crystal	symmetry	case	functional	magnetic moment [μB per atom]	lab value
FeCoPtNi	P4/mmm	-	DFT-PBEsol	1.3	FeCoPtNi (alloy, Fm-3m): saturation moment per atom 1.452 μB (50 K, isothermal magnetization)
B1 GdN	-	-	DFT-PBEsol	3.5	saturation moment per atom 3.3 μB (0 K)
gamma′-Ni3Ga	-	-	DFT-PBE	0.2	Ni3Ga (Pm-3m): saturation moment per atom 0.122 μB (doped with 1 at.% Fe; printed per Fe atom, magnetization)
VS2	-	freestanding sheet, bilayer, 0° twist, S atop V	DFT (LDA)	0.0	-